DFT results

Q: What does r2SCANh give for bismuth niobate (space group Pnna, no. 52)?
A: The computed band gap is 4.3 eV.
When it is measured, the optical gap is 3.08 eV (at an unstated temperature, by diffuse reflectance, on a polycrystal).

Q: What does G0W0 with spin-orbit coupling give for Mg2GeO4 (space group Fd-3m)?
A: The computed band gap is 6.6 eV.
Experimentally, Mg2GeO4 (spinel, Fd-3m) has an optical gap of 5.1 eV (film, spectroscopic ellipsometry).

Q: What does HSE06 give for InCrS3 (space group R-3)?
A: The computed band gap is 2.2 eV.

Q: What does r2SCAN give for lead metatantalate (space group R-3m, no. 166)?
A: The computed band gap is 3.6 eV.

Q: What does rev-vdW-DF2 give for Ag<sub>5</sub>Sb<sub>2</sub> (space group R-3m, no. 166)?
A: The computed band gap is 0.0 eV.

Q: What does HSE06 give for Ca<sub>4</sub>Dy<sub>2</sub>NiAl<sub>2</sub>O<sub>11</sub> (space group Immm, no. 71) (remark: 4f levels left out)?
A: The computed band gap is 4.2 eV.

Task: estimate the r2SCAN result for Ba<sub>2</sub>La<sub>4</sub>Mg<sub>3</sub>HfTa<sub>2</sub>O<sub>18</sub> (space group P2<sub>1</sub>/c, no. 14).
Answer: computed band gap 4.6 eV

Task: estimate the r2SCAN result for Zr3Nb11N (space group P4/mmm).
Answer: computed band gap 0.0 eV